First-principles data

compound, space group, system, functional, remark, result, experiment
cubic Li₃P, Fm3̄m, -, revPBE+D3(BJ)+SOC, -, computed band gap 1.7 eV, -
B3 ZnO, -, -, PBE+U, -, volume 12 Å³/atom, "ZnO (P63mc): volume = 11.90 Å³/atom (293 K, diffraction)"
beta-PbO₂, -, at 1.5 GPa, r²SCAN, -, volume 14 Å³/atom, PbO2 (P42/mnm) at ambient pressure: volume = 13.88 Å³/atom (diffraction)
L10 PdZn, -, -, GGA-PBE, -, elastic constant C13 128.5 GPa; elastic constant C33 160.6 GPa; elastic constant C44 76.57 GPa; Poisson's ratio (Hill average) 0.345; longitudinal speed of sound in a polycrystal 4.572 km/s; transverse speed of sound in a polycrystal 2.225 km/s, -
zinc-blende ZnS, -, -, DFT-LDA, -, volume 18 Å³/atom, volume = 20.51 Å³/atom (diffraction)
monoclinic LaNbSe₄, C2/c, -, SevenNet-0 (machine-learned potential), -, formation energy -1.2 eV/atom, -
rhombohedral ordered Ge₀.₅Si₀.₅C, R3m, -, PBE0@PBE, -, computed smallest direct gap 3.526 eV, -
antiperovskite Ti₃InC, Pm3̄m, -, PET-OMAD-S (machine-learned potential), -, shear modulus (Hill average) 79.04 GPa; Young's modulus (Hill average) 201.0 GPa; elastic constant C11 283.4 GPa; elastic constant C12 78.38 GPa; elastic constant C44 66.37 GPa; Poisson's ratio (Hill average) 0.272, -
tetragonal PtO₂, P4₂/mnm, on the lattice of SnO2, GGA-PBE, -, density of states within about 0.2 eV of the Fermi level 0.711 states/eV per atom, -
antifluorite Li₂O, -, -, GGA-PBE, -, shear modulus (Hill average) 68.59 GPa; Young's modulus (Hill average) 160.7 GPa; elastic constant C11 203.9 GPa; elastic constant C12 20.18 GPa; elastic constant C44 56.33 GPa; Poisson's ratio (Hill average) 0.171, "Young's modulus = 140 GPa (ceramic), C11 = 202 GPa (300 K, inelastic neutron scattering), C12 = 25 GPa, C44 = 59 GPa (300 K, inelastic neutron scattering)"
fcc Al, -, at 10 GPa, GGA-PBEsol, -, electron-phonon coupling constant λ 0.302; electrons' mean free path at 300 K 33.29 nm, Al (Fm-3m) at ambient pressure: electron–phonon coupling constant = 0.42 (inversion of superconducting tunnelling spectra)
fluorite-type SrCl2, Fm-3m, at 1 GPa, GW (G₀W₀@LDA), -, computed band gap 7.8 eV, SrCl2 (Fm-3m) at ambient pressure: band gap = 7.5 eV
fcc Ca, Fm3̄m, -1.5% biaxial strain in the (001) plane, PBE+D3(BJ), -, "resistivity times mean free path, ρλ (in the basal plane) 12.43 10⁻¹⁶ Ω m²; resistivity times mean free path, ρλ (along c) 12.51 10⁻¹⁶ Ω m²; energy relative to the unstrained cell 1.141 meV/atom; mean in-plane stress, positive in tension -0.302 GPa", -
rock-salt MgS, Fm-3m, -, LAK, -, hole mass (harmonic mean over directions) 0.567 m_e, -
γ''-NbNi₃, -, -, GGA-PBEsol, without LO-TO splitting, highest zone-center phonon frequency 245 cm-1, -
stishovite (SiO2), P42/mnm, at 16 GPa, GGA-PBEsol, -, mean electron effective mass 0.48 m_e, "SiO2 (amorphous): electron mass = 0.5 m_e (film, tunnelling effective mass, thermally grown thin oxide, Fowler-Nordheim tunnelling)"
L12 MgAg₃, -, -1.6% biaxial strain in the (001) plane, r²SCAN, -, "resistivity times mean free path, ρλ (in the basal plane) 8.646 10⁻¹⁶ Ω m²; resistivity times mean free path, ρλ (along c) 8.326 10⁻¹⁶ Ω m²; mean in-plane stress, positive in tension -1.079 GPa", -
antifluorite Li₂Te, -, -, GGA-PBEsol, -, computed band gap 2.3 eV, -
rhombohedral ordered Si₀.₅Sn₀.₅, R3̄m, -, PET-OMAD-S (machine-learned potential), without LO-TO splitting, highest zone-center phonon frequency 403 cm-1, -
tetragonal Nb₂Zr₂CN, P4mm, -, PET-MAD-S 1.6 (machine-learned potential), without LO-TO splitting, highest zone-center phonon frequency 538 cm-1, -
trigonal BaSi₂, -, -, GGA-PBEsol, -, formation energy -0.4 eV/atom, "BaSi2 (Pnma): formation enthalpy = -140 kJ/mol (powder, Knudsen effusion vapour pressures)"
tetragonal Zr₂Ni, I4/mcm, at 1.5 GPa, GGA-PBE, -, volume 18 Å³/atom, Zr2Ni (I4/mcm) at ambient pressure: volume = 18.32 Å³/atom (diffraction)
wurtzite BeO, P6₃mc, -, GGA-PBEsol, without LO-TO splitting, highest zone-center phonon frequency 879 cm-1, "highest zone-centre phonon = 1097 cm⁻¹ (bromellite, Raman)"
tetragonal PdS, P4₂/mmc, -, GGA-PBEsol, without LO-TO splitting, highest zone-center phonon frequency 415 cm-1, "PdS (tetragonal PdS, P42/m): highest zone-centre phonon = 400.1 cm⁻¹ (ceramic, 10 K, Raman scattering)"